First-principles data

## NaCaLaI6 (P312)
DFT (PBE) results
remark: without LO-TO splitting
maximum zone-center phonon frequency (no LO-TO splitting): 151 cm^-1

## In₃PAsSb (P3m1)
SevenNet-0 (machine-learned potential) results
remark: without LO-TO splitting
maximum zone-center phonon frequency (no LO-TO splitting): 281 cm^-1

## InGaSe2 (P-3m1)
PBE+D3(BJ) results
remark: without LO-TO splitting
maximum zone-center phonon frequency (no LO-TO splitting): 269 cm^-1

## FeNi₂ (I4/mmm)
EAM (force field) results
remark: without LO-TO splitting
maximum zone-center phonon frequency (no LO-TO splitting): 262 cm^-1

## AuCuSn₂ (P-3m1)
DFT (PBE) results
remark: without LO-TO splitting
maximum zone-center phonon frequency (no LO-TO splitting): 193 cm^-1

## TiNbSi₄ (F222)
PET-MAD-S 1.6 (machine-learned potential) results
remark: without LO-TO splitting
maximum zone-center phonon frequency (no LO-TO splitting): 410 cm^-1

## Ti₂Pt₂GeSi (R3m)
DFT (PBEsol) results
remark: without LO-TO splitting
maximum zone-center phonon frequency (no LO-TO splitting): 326 cm^-1

## ZnSiCS (R3m)
PET-OMat-S (machine-learned potential) results
remark: without LO-TO splitting
maximum zone-center phonon frequency (no LO-TO splitting): 666 cm^-1

## FeCo₄ (I4/mmm)
EAM (force field) results
remark: without LO-TO splitting
maximum zone-center phonon frequency (no LO-TO splitting): 293 cm^-1

## FeTi2S2Se2 (C2/m)
PET-OMat-S (machine-learned potential) results
remark: without LO-TO splitting
maximum zone-center phonon frequency (no LO-TO splitting): 342 cm^-1

## TiWCN (P3m1)
DFT-LDA results
remark: without LO-TO splitting
maximum zone-center phonon frequency (no LO-TO splitting): 752 cm^-1

## AgGaO2 (P3m1)
DFT (PBE) results
remark: without LO-TO splitting
maximum zone-center phonon frequency (no LO-TO splitting): 701 cm^-1
experiment: AgGaO2 (3-layer polytype, R-3m): highest zone-centre phonon 674 cm⁻¹ (powder, Raman)

## LaIrNiAs₂ (P4/nmm)
MACE-MPA-0 (machine-learned potential) results
remark: without LO-TO splitting
maximum zone-center phonon frequency (no LO-TO splitting): 206 cm^-1

## GeSi₄C (P3m1)
PET-OMAD-S (machine-learned potential) results
remark: without LO-TO splitting
maximum zone-center phonon frequency (no LO-TO splitting): 644 cm^-1

## Mn₂Fe₃ (C2/m)
MEAM (force field) results
remark: without LO-TO splitting
maximum zone-center phonon frequency (no LO-TO splitting): 237 cm^-1

## InCu₂Sb (P-6m2)
PET-OMat-S (machine-learned potential) results
remark: without LO-TO splitting
maximum zone-center phonon frequency (no LO-TO splitting): 222 cm^-1

## Fe₂CoNi₃ (C2)
PET-OMat-S (machine-learned potential) results
remark: without LO-TO splitting
maximum zone-center phonon frequency (no LO-TO splitting): 283 cm^-1

## Hg₂AsI (R3m)
DFT (PBEsol) results
remark: without LO-TO splitting
maximum zone-center phonon frequency (no LO-TO splitting): 193 cm^-1

## Na₃AsSe₄ (P-42₁c)
DFT (PBE) results
remark: without LO-TO splitting
maximum zone-center phonon frequency (no LO-TO splitting): 293 cm^-1

## PdNi₂ (P-3m1)
DFT (PBE) results
remark: without LO-TO splitting
maximum zone-center phonon frequency (no LO-TO splitting): 257 cm^-1

## Cd₃Zn₂Se₄Te (Cm)
DFT (PBE) results
remark: without LO-TO splitting
maximum zone-center phonon frequency (no LO-TO splitting): 196 cm^-1

## Li₂AgCd (F-43m)
PET-OMAD-S (machine-learned potential) results
remark: without LO-TO splitting
maximum zone-center phonon frequency (no LO-TO splitting): 348 cm^-1

## VTaC2 (P4/mmm)
DFT (PBE) results
remark: without LO-TO splitting
maximum zone-center phonon frequency (no LO-TO splitting): 676 cm^-1

## MgZnSe₂ (P3m1)
PET-OMAD-S (machine-learned potential) results
remark: without LO-TO splitting
maximum zone-center phonon frequency (no LO-TO splitting): 288 cm^-1